{"compound": "zinc-blende GaN", "method": "hybrid DFT (HSE06)", "a [Å]": 4.498, "measured": "a = 4.5 Å (zincblende, 298 K)"}
{"compound": "L12 LaPd3", "space_group": "Pm-3m", "method": "vdW-DF3-opt2", "a [Å]": 4.188, "measured": "a = 4.233 Å (ordered Cu3Au type)"}
{"compound": "zabuyelite (Li2CO3)", "method": "vdW-DF-cx", "a [Å]": 8.409, "unit-cell parameter b [Å]": 5.027, "cell parameter along the c axis [Å]": 6.188, "beta [deg]": 114.52, "measured": "a = 8.361, b = 4.977, c = 6.196 Å (298 K, neutron powder diffraction, on the paper's own axes)"}
{"compound": "Cr1 F2", "space_group": "P2_1/c", "method": "HSEsol", "a [Å]": 3.540, "unit-cell parameter b [Å]": 4.654, "cell parameter along the c axis [Å]": 5.481, "beta [deg]": 121.73, "measured": "a = 3.513, b = 4.713, c = 5.565 Å (293 K, powder XRD, on the paper's own axes)"}